First-principles data

r²SCAN+rVV10 predicts that Hf₃WN₄ in Cmmm has a volume per atom of 11 A^3/atom. PBE0 gives pyrite-type SiO₂ (at 3 GPa) a volume per atom of 7 A^3/atom. In the lab, SiO2 (P3221) at ambient pressure shows a volume of 12.57 Å³/atom (diffraction). SG4 predicts that Sn6STe5 in P-3m1 (at 3 GPa) has a volume per atom of 28 A^3/atom. LDA predicts that fluorite-type Al₂Cu has a volume per atom of 15 A^3/atom. As measured, Al2Cu (I4/mcm) has a volume of 14.96 Å³/atom (diffraction). GGA-PBEsol predicts that CsRbK4Te2H2 in I4/mmm (-4.5% uniaxial strain along [110]) has a volume per atom of 31 A^3/atom. GGA-PBEsol gives ordered Mg₀.₅Cd₀.₅SnPAs in P1 (+1.5% uniaxial strain along [100]) a volume per atom of 26 A^3/atom. AM05 gives Na₂LiRhH₆ in P-3m1 (+1.6% biaxial strain in the (0001) plane) a volume per atom of 12 A^3/atom. r²SCAN predicts that YScAl₂N₄ in R3m has a volume per atom of 11 A^3/atom. LDA+U gives SrCoO₆Cl in P312 a volume per atom of 11 A^3/atom. MACE-MPA-0 (machine-learned potential) gives Rh3Pd2PtO6 in C2/m a volume per atom of 13 A^3/atom. vdW-DF-cx gives NaAsSe₂ in R-3m a volume per atom of 24 A^3/atom. Measurements on NaAsSe2 (Pc) find a volume of 25.47 Å³/atom (100 K, diffraction). PET-MAD-S 1.6 (machine-learned potential) predicts that CaOBr in C2/m has a volume per atom of 23 A^3/atom. WC gives AuLaO₂ in R-3m a volume per atom of 19 A^3/atom. r²SCAN gives ZrVCr₄ in F-43m a volume per atom of 14 A^3/atom. TPSS gives TiNbGe₂As₂ in P4mm a volume per atom of 17 A^3/atom. PET-OMat-S (machine-learned potential) gives CoPS in Pmn21 (-1% uniaxial strain along [100]) a volume per atom of 14 A^3/atom.